crystal; space group; system; theory; mean atomic volume [Å3/atom]; lab value
Pt₂Ge₃Se₅; R3̄m; under 12 GPa; r2SCAN meta-GGA; 17.8; -
HfCo4Zn2Ge; P4/mmm; -; vdW-DF2; 13.6; -
Y₄Hf₃; I4/mmm; biaxially strained by +1% in the (001) plane; DFT (PBEsol); 26.4; -
AuAlBrI₃; P1; -; optB88-vdW; 37.7; -
Na₃TeF; Pm3̄m; biaxially strained by +1.5% in the (001) plane; r2SCAN meta-GGA; 20.7; -
MgY₂O₄; Cmce; -; r2SCAN meta-GGA; 12.2; -
gurimite (Ba₃V₂O₈); -; biaxially strained by -2% in the (0001) plane; HSE06 hybrid DFT; 15.5; unstrained Ba3V2O8 (R-3m): volume 15.88 Å³/atom (diffraction)
CH₄N₂Te; Pnma; -; r2SCAN+D3(BJ); 13.6; -